| Crystal | Symmetry | Case | Functional | Remark | Calculated bandgap energy [eV] | experiment |
|---|---|---|---|---|---|---|
| lanthanum yttrium oxide LaYO3 | P-6m2 | +1.6% isotropic strain within the (0001) plane | DFT-HSE06 | - | 3.18 | - |
| gallium selenide Ga2Se3 | Pnma | in the Sb2Se3 lattice | PBE0-1/3 | - | 2.62 | unstrained Ga2Se3 (β, Cc): band gap = 1.98 eV (300 K, indirect, optical absorption) |
| V-Ir-Ni compound V4IrNi3 | R-3m | pressure: 4.5 GPa | PBEsol+DMFT | - | 0.00 | - |
| CdCuTiSe4 | I-4 | - | TM | - | 0.00 | - |
| Cd6S5Te | R3 | uniaxial strain ε = +0.5% along [1-100] | GW (G0W0@r2SCAN) | - | 1.88 | - |
| Co-Pt-Fe compound CoPt6Fe5 | Cmmm | pressure: 10 GPa | DFT-r2SCAN | - | 0.00 | - |
| molybdenum oxide MoO2 | R3m | - | MS2 | - | 0.56 | - |
| barium lanthanum oxide BaLa2O4 | Cmcm | uniaxial strain ε = +0.75% along [100] | r2SCAN0 | - | 5.05 | - |
| sodium magnesium hydride Na2MgH4 | I4/mmm | - | r2SCAN0 | - | 5.64 | - |
| BaRhO6I | P312 | - | AM05 | - | 1.56 | - |
| Ga-Sn compound Ga3Sn5 | Pmmm | - | MS-PBEl | - | 0.00 | - |
| V-Ag compound VAg2 | Immm | - | BEEF-vdW | not the ground state; doubtful | 0.00 | - |
| Pt3NiS8 | R-3m | - | OFR2 | - | 0.24 | - |
| Nb4W2CoNi | R-3m | +2% biaxial strain in the (0001) plane | PBEsol+DMFT | - | 0.00 | - |
| CoPd5 | R32 | - | OFR2 | - | 0.00 | - |
| Zr-Ag-Mg-Sn compound Zr2Ag2Mg3Sn | Fmmm | - | rMS-RPBEl | - | 0.00 | - |
| W-Ru-Ti compound WRu6Ti5 | Cmmm | in the WRu6Al5 lattice | r2SCAN+SOC | - | 0.00 | - |
| AgHgInTe3 | P1 | Cm order with 71% unlike pairs | TM | - | 0.00 | - |
| Al5Sb3Se3 | Pmm2 | uniaxial strain ε = +2.4% along [010] | DFT-HSE06 | - | 1.46 | - |
| CsMg3ZnPAs2 | Pmm2 | -1.5% biaxial strain in the (010) plane | GW (G0W0@r2SCAN) | - | 1.82 | - |
| NbSn3S5Se3 | Cm | - | DFT-HSE06 | - | 0.00 | - |
| Zr2TiS2Se4 | P3m1 | - | mBEEF | - | 0.28 | - |
| Cr2Mn3Al | P4/mmm | +1.5% biaxial strain in the (100) plane, other dimensions held | DFT-r2SCAN | - | 0.00 | - |
| A15 V3Si | Pm-3n | +1% strain along [110], no Poisson relaxation | DFT-r2SCAN | - | 0.00 | unstrained V3Si (Pm-3n): band gap = 0 eV (a metal, no gap) |